DFT results

We ran DFT-r2SCAN on La2YAl3O9 in P4/mmm (+1.5% biaxial strain in the (001) plane) and found that its me* is 0.54 m_0.

We ran PET-MAD-S 1.6 (machine-learned potential) on clausthalite (lead selenide) (+1% biaxial strain in the (001) plane) and found that its E_strained − E_unstrained is 2.258 meV per atom and its mean biaxial stress (tension positive) is 1.168 GPa.

We ran DFT-PBEsol on orthorhombic Sn2PtFe9 in Cmmm (+3.6% uniaxial strain along [100]) and found that its density of states N(E) averaged over approximately EF ± 0.4 eV is 0.880 states/eV per atom, its electron spin polarization in an energy window around EF is -37.38 %, its maximum atom-resolved spin moment is 2.397 μB, its E_strained − E_unstrained is 5.751 meV per atom and its uniaxial stress (+ tensile, − compressive) is 3.717 GPa.

When Pt2GeSi in Pmc21 (+0.75% biaxial strain in the (001) plane) is calculated with MACE-MPA-0 (machine-learned potential), the cell volume per atom is 16 A^3/atom.

When monoclinic PbCu2O2 in C2/c (+2.25% shear strain between [001] and [010]) is calculated with PW91, the me* is 0.41 m_0.

When trigonal ordered HgS0.5Te0.5 in P3m1 is calculated with Stillinger-Weber (force field), the single-crystal elastic constant C44 is 15.99 GPa, the Poisson's ratio (Voigt–Reuss–Hill average) is 0.357, the longitudinal sound velocity vl (polycrystalline) is 2.990 km/s, the vt (polycrystal) is 1.409 km/s and the elastic Debye temperature θD is 153.7 K.

We ran DFT-PBE on orthorhombic MgGeSb2 in Pna21 (-0.5% biaxial strain in the (001) plane) and found that its direction-averaged hole mass mh (harmonic mean) is 0.104 m_0.

We ran MACE-MPA-0+D3(BJ) (machine-learned potential) on cubic perovskite BiAlO3 in Pm-3m and found that its total energy with respect to the R3c structure is 62.08 meV per atom.

When trigonal MoTiC in P3m1 (-2.4% biaxial strain in the (10-10) plane) is calculated with DFT-PBE, the calculated bandgap is 0.0 eV.

When InAl2P3 in Pmm2 is calculated with DFT-PBE, the static εr is 12.

When hexagonal ordered Hf0.5Zr0.5N in P-6m2 is calculated with PET-OMat-S (machine-learned potential), the polycrystalline shear modulus in the Voigt-Reuss-Hill approximation is 140.7 GPa, the Hill-averaged Young's modulus is 352.4 GPa, the single-crystal elastic constant C11 is 450.6 GPa, the single-crystal elastic constant C12 is 143.1 GPa, the single-crystal elastic constant C13 is 117.2 GPa and the single-crystal elastic constant C33 is 479.5 GPa.

When monoclinic ZnPb2SSe2 in Cm is calculated with DFT (LDA), the formation enthalpy is -0.5 eV atom⁻¹.

When eta-Sn4Au in Ccce (-0.75% biaxial strain in the (010) plane) is calculated with DFT-PBEsol, the cell volume per atom is 25 A^3/atom. Experimentally, unstrained Sn4Au (Aea2) has a volume of 24.84 Å³/atom (diffraction).

When a 2D sheet of CdCaCl4 (+1.5% uniaxial strain in its plane, at right angles to a shortest lattice vector) is calculated with DFT-HSE06, the calculated lowest direct bandgap is 5.517 eV.

We ran DFT-PBE on cubic ZrHfSrEuO6 in F-43m (at 4 GPa) and found that its a-axis lattice constant is 8.240 Å, its density is 7.187 g/cm^3, its mean distance to the closest neighbouring atom is 2.225 Å, its distance from zirconium to the closest atom in its first coordination shell is 2.069 Å, its longest Zr bond length in the first coordination shell is 2.069 Å and its change in cell volume is -2.357 %.

We ran DFT-PBEsol on monoclinic ordered Cd0.5Zn0.5WO4 in P2 (+3% biaxial strain in the (010) plane, other dimensions held) (remark: doubtful) and found that its direction-averaged hole mass mh (harmonic mean) is 2.250 m_0.

We ran DFT-PBEsol on tetragonal PbTl4Te3 in I4/mcm and found that its cell volume per atom is 31 A^3/atom. When PbTl4Te3 (I4/mcm) is measured, the volume is 31.96 Å³/atom (diffraction).

When cubic ordered Cd0.75Zn0.25S in P-43m (+1% biaxial strain in the (001) plane, other dimensions held) is calculated with Stillinger-Weber (force field), the lowest optical phonon frequency at Γ (imaginary shown as negative) is 128.7 cm-1.

We ran DFT-PBE on hexagonal AlScLa2O6 in P-6m2 and found that its direction-averaged hole mass mh (harmonic mean) is 2.365 m_0.

We ran rev-vdW-DF2 on a 2D sheet of ZrTiPTe2 and found that its work function φ is 4.6 eV.

We ran DFT-PBEsol on HfSn3O8 in Pm and found that its cell volume per atom is 14 A^3/atom.

We ran DFT-PBE on Hf2VWSi4 in Pmmm and found that its calculated bandgap is 0.0 eV.

When Zr3Hg in Pm-3n is calculated with DFT-r2SCAN, the density of states N(E) averaged over approximately EF ± 0.2 eV is 0.656 states/eV per atom.

We ran SevenNet-0 (machine-learned potential) on HgMg7Te8 in Pm and found that its lowest optical phonon frequency at Γ (imaginary shown as negative) is 23.12 cm-1.